When AlSe (No. 166) (at the lattice parameters of AlTe) is calculated with r2SCANh, the computed direct band gap is 1.511 eV.
When NbAsO5 (P4/n) is calculated with RS-DDH, the computed direct band gap is 5.784 eV.
When ScInGa$_{2}$N$_{4}$ (No. 10) (+3% strain along the [001] axis, no transverse cell relaxation) is calculated with rev-vdW-DF2, the computed direct band gap is 0.769 eV.
We ran DFT (LDA) on Cd$_{3}$Zn$_{3}$S$_{2}$Te$_{4}$ (No. 8) (+1.5% (001) biaxial strain) (remark: doubtful: the gap is so narrow that the bands may be crossed or inverted) and found that its computed direct band gap is 0.017 eV.
We ran hybrid DFT (HSE06) on hexagonal BN (+1% strain along the [11$\bar{2}$0] axis, no transverse cell relaxation) and found that its computed direct band gap is 5.907 eV. When BN (hexagonal (h-BN), P63/mmc) is measured, the smallest direct gap is 6.4 eV (film, 300 K, photocurrent spectroscopy).
We ran DFT (r2SCAN) on wurtzite ZnTe (+2.4% biaxial strain parallel to (10$\bar{1}$0), zero out-of-plane strain) and found that its computed direct band gap is 1.498 eV. Experimentally, ZnTe (P63mc) has a band gap of 2.3 eV (nanostructure, micro-photoluminescence of single nanowires at room temperature).
We ran vdW-DF2 on KFe$_{2}$IO$_{6}$ (No. 146) and found that its computed direct band gap is 1.252 eV.
We ran AM05 on LuMoO$_{4}$F (No. 2) and found that its computed direct band gap is 4.072 eV.
When Au$_{2}$TiF$_{6}$ (No. 162) is calculated with TASK, the computed direct band gap is 1.716 eV.
When RbAg$_{2}$Cl$_{3}$ (No. 71) is calculated with hybrid DFT (HSE06), the computed direct band gap is 3.704 eV.
We ran hybrid DFT (HSE06) on MgCd$_{5}$S$_{4}$Te$_{2}$ (No. 1) and found that its computed direct band gap is 1.635 eV.
When SrCa$_{2}$Se$_{3}$ (No. 164) (at the lattice parameters of SrCa$_{2}$S$_{3}$) is calculated with GAM, the computed direct band gap is 2.780 eV.
When BeCd$_{5}$Se$_{2}$Te$_{4}$ (No. 156) is calculated with DFT-PBEsol, the computed direct band gap is 0.253 eV.
We ran hybrid DFT (HSE06) on MgHg$_{3}$S$_{4}$ (No. 121) and found that its computed direct band gap is 1.367 eV.
We ran hybrid DFT (HSE06) on 8H-SiC (No. 186) (pressure: 7.5 GPa) and found that its computed direct band gap is 3.885 eV. When SiC (cubic, F-43m) at ambient pressure is measured, the smallest direct gap is 6.0 eV (300 K).
We ran hybrid DFT (HSE06) on KSnH (Ama2) (-2% biaxial strain in the (001) plane) and found that its computed direct band gap is 0.902 eV, its strain energy is 2.540 meV atom⁻¹ and its avg. in-plane stress (+ = tension) is -0.778 GPa.
We ran DD-r2SCANH on BaSr$_{2}$ZnSi$_{2}$O$_{8}$ (No. 164) (-2.25% (11$\bar{2}$0) biaxial strain) and found that its computed direct band gap is 8.403 eV.
When PbBrI (No. 166) (+2% biaxial strain parallel to (0001), zero out-of-plane strain) is calculated with HSE12s, the computed direct band gap is 3.014 eV.
We ran r2SCAN+SOC on Pb$_{4}$S$_{2}$SeTe (No. 119) (remark: doubtful: the gap is so narrow that the bands may be crossed or inverted) and found that its computed direct band gap is 0.075 eV.
We ran hybrid DFT (HSE06) on NaGaSe$_{2}$ (No. 164) and found that its computed direct band gap is 2.113 eV and its directionally averaged hole effective mass (harmonic mean) is 0.437 m0.
When FrGaO$_{2}$ (No. 122) is calculated with hybrid DFT (HSE06), the computed direct band gap is 4.505 eV, the directionally averaged hole effective mass (harmonic mean) is 2.475 m0, the isotropic shear modulus μ (Hill approximation) is 31.15 GPa, the VRH Young's modulus is 81.72 GPa, the C$_{11}$ is 139.5 GPa and the C$_{12}$ is 28.42 GPa.
We ran PBEsol0 on SnS$_{2}$ (No. 166) (uniaxial strain ∥ [1$\bar{1}$00]: +3%) and found that its computed direct band gap is 3.059 eV. As measured, unstrained SnS2 (CdI2 type (C6), P-3m1) has a smallest direct gap of 2.88 eV (direct transition, optical absorption).
When PtCuPS2 (Cmc21) is calculated with DFT (r2SCAN) (remark: doubtful: the gap is so narrow that the bands may be crossed or inverted), the computed direct band gap is 0.779 eV.
We ran DFT (r2SCAN) on CdHgTe2 (Pmm2) and found that its computed direct band gap is 0.266 eV.